Task: estimate the MS0 result for a neutral Sn vacancy in ZrRuFeSn in F-43m (32-atom cell) (remark: doubtful).
Answer: theoretical largest gap near EF 0.225 eV and theoretical E_LUMO − E_HOMO 0.225 eV

Task: estimate the hybrid DFT (HSE06) result for MgZnO2 in P-4m2.
Answer: theoretical largest gap near EF 3.435 eV and theoretical E_LUMO − E_HOMO 3.435 eV
In experiments on Mg0.5Zn0.5O (alloy), the band gap is 4.5 eV (film, metastable solid solution).

Task: estimate the HSE06+D3(BJ) result for Bi2Sb4Se3Te6 in P3m1.
Answer: theoretical largest gap near EF 0.410 eV and theoretical E_LUMO − E_HOMO 0.410 eV

Q: What does DD-RSH-CAM give for a neutral Zn vacancy (site 3 of 3) in Mg2CdZn3O6 in Pm (24-atom cell) (remark: doubtful)?
A: The theoretical largest gap near EF is 1.753 eV.

Task: estimate the DFT (r2SCAN) result for Ir substituting for Sc in wolframite-type ScTaO4 in P2/c (1 in 8).
Answer: theoretical largest gap near EF 2.260 eV and theoretical E_LUMO − E_HOMO 2.260 eV

Q: What does HISS give for ordered In0.6Al0.4P in Cm?
A: The theoretical largest gap near EF is 2.449 eV and the theoretical E_LUMO − E_HOMO is 2.449 eV.
Measurements on In0.6Al0.4P (alloy, P63mc) find a band gap of 2.23 eV (nanostructure, 300 K, photoluminescence).

Q: What does hybrid DFT (HSE06) give for Mo on the Sr site (Mo_Sr) in SrSiO3 in Pm-3m (1 in 7) (remark: doubtful)?
A: The theoretical largest gap near EF is 2.022 eV.

Task: estimate the r2SCAN50 result for SnGe5Te6 in Pm.
Answer: theoretical largest gap near EF 2.288 eV and theoretical E_LUMO − E_HOMO 2.288 eV

Task: estimate the hybrid DFT (HSE06) result for Al6P2As3Sb in Pm.
Answer: theoretical largest gap near EF 1.306 eV and theoretical E_LUMO − E_HOMO 1.306 eV

Task: estimate the hybrid DFT (HSE06) result for Y on the In site (Y_In) in α-CuInSe2 (1 in 8).
Answer: theoretical largest gap near EF 0.959 eV and theoretical E_LUMO − E_HOMO 0.959 eV
In experiments on undoped CuInSe2 (chalcopyrite, I-42d), the band gap is 1.0 eV (direct).

Q: What does RS-DDH give for CsZnAs in P-6m2?
A: The theoretical largest gap near EF is 1.063 eV and the theoretical E_LUMO − E_HOMO is 1.063 eV.

Task: estimate the rVV10 result for RhTe6Br3 in R-3c.
Answer: theoretical largest gap near EF 0.881 eV and theoretical E_LUMO − E_HOMO 0.881 eV

Q: What does DD-RSH-CAM give for a neutral He interstitial (He_i) in BaMnWO6 in P312 (27-atom cell)?
A: The theoretical largest gap near EF is 4.297 eV, the theoretical E_LUMO − E_HOMO is 4.297 eV, the net spin magnetic moment per cell is 9 μ_B and the largest on-site spin moment is 3.283 μ_B.

Q: What does HSEsol give for BaSr2ZnF8 in P2/m?
A: The theoretical largest gap near EF is 7.355 eV and the theoretical E_LUMO − E_HOMO is 7.355 eV.

Q: What does HSEsol give for V substituting for Cu in 2H-ScCuO2 in P63/mmc (12.5% V) (remark: doubtful)?
A: The theoretical largest gap near EF is 0.894 eV.
When undoped ScCuO2 (phase not stated) is measured, the band gap is 3.5 eV.

Task: estimate the DFT (r2SCAN) result for a neutral He interstitial (He_i) in ScCuSnS3 in P2_1/m (36-atom cell) (remark: doubtful: the cells may differ in a second way, such as a distortion that only some of them made, so their differences needn't come from the stated change).
Answer: theoretical largest gap near EF 1.227 eV and theoretical E_LUMO − E_HOMO 1.227 eV